Simulation summary

According to r2SCAN meta-GGA, molybdic anhydride (MoO₃) (P6₃) has an atomic volume of 12.2 Å3/atom. Measurements on MoO3 (Pnma) find a volume of 12.69 Å³/atom (diffraction).

According to rMS-RPBEl, IrCoLiSi (F-43m) (1:1 superlattice) has a heat of formation of -0.53 eV/atom.

At the DFT (PBEsol) level, PdLaGe₂Si (I4mm) shows a heat of formation of -0.77 eV/atom.

At the PET-OMAD-S (machine-learned potential) level, Cu₂NaKTeSe (P3m1) (1:1 superlattice) shows a Debye temperature from elastic constants of 247.0 K.